Measurements on unstrained TiSi2 (Fddd) find a volume of 14.14 Å³/atom (diffraction).
Q: What does GGA-PBE give for C54 titanium disilicide (space group Fddd) ((010) biaxial strain, ε = +3%)?
A: The V/N is 15.0 A^3/atom.

Task: estimate the DFT-LDA result for Pb$_3$S$_2$Te (space group Cmcm).
Answer: V/N 27.6 A^3/atom

Task: estimate the SevenNet-0 (machine-learned potential) result for MgZnBiI (space group P3m1) (remark: doubtful: it relaxed to a cell whose proportions differ from the given one's by over 8%).
Answer: V/N 36.0 A^3/atom

Q: What does GGA-PBEsol give for Fe$_2$PtNi$_9$ (space group P4/mmm) ((100) biaxial strain, ε = +1.5%)?
A: The V/N is 11.1 A^3/atom.

Task: estimate the WC result for CsRbSCl6 (space group I-4m2).
Answer: V/N 27.6 A^3/atom

Q: What does PET-MAD-S 1.6 (machine-learned potential) give for In8SeSTe6 (space group Cmm2) (+2% uniaxial strain along [001])?
A: The V/N is 32.2 A^3/atom.

Task: estimate the revPBE result for GaAlAsSb (space group R3m).
Answer: V/N 27.7 A^3/atom

Task: estimate the r²SCAN result for In$_3$B$_5$As$_8$ (space group Pm).
Answer: V/N 19.2 A^3/atom

Q: What does PET-OMAD-S (machine-learned potential) give for Si$_2$CGe (space group R3m)?
A: The V/N is 15.0 A^3/atom.

In experiments on unstrained BaAg2As2 (I4/mmm), the volume is 23.02 Å³/atom (295 K, diffraction).
Q: What does GGA-PBEsol give for BaAg$_2$As$_2$ (space group I4/mmm) (uniaxially strained by +1.5% along [100])?
A: The V/N is 22.8 A^3/atom.

Q: What does SevenNet-l3i5+D3(BJ) (machine-learned potential) give for ScZnInO$_4$ (space group R3m) (uniaxially strained by -1.6% along [11$\bar{2}$0])?
A: The V/N is 12.8 A^3/atom.

In experiments on Ta (P-421m), the volume is 18.41 Å³/atom (diffraction).
Q: What does r²SCAN give for Ta (space group Fm-3m)?
A: The V/N is 18.7 A^3/atom.

As measured, unstrained Cs2LiInCl6 (R-3m) has a volume of 28.02 Å³/atom (diffraction).
Task: estimate the MACE-MPA-0 (machine-learned potential) result for Cs$_2$LiInCl$_6$ (space group P4/mmm) ((001) biaxial strain, ε = -1.6%) (remark: doubtful: it relaxed to a cell whose proportions differ from the given one's by over 8%).
Answer: V/N 31.8 A^3/atom

Task: estimate the MACE-MPA-0 (machine-learned potential) result for Ru$_2$CoSn (space group Fm$\bar{3}$m).
Answer: V/N 14.6 A^3/atom

Q: What does PET-OMat-S (machine-learned potential) give for HfNiGeSi (space group Pmn2$_1$)?
A: The V/N is 15.5 A^3/atom.

Task: estimate the MACE-MPA-0 (machine-learned potential) result for ZrTiN$_2$ (space group P4/mmm) ((001) biaxial strain, ε = +1.2%).
Answer: V/N 11.3 A^3/atom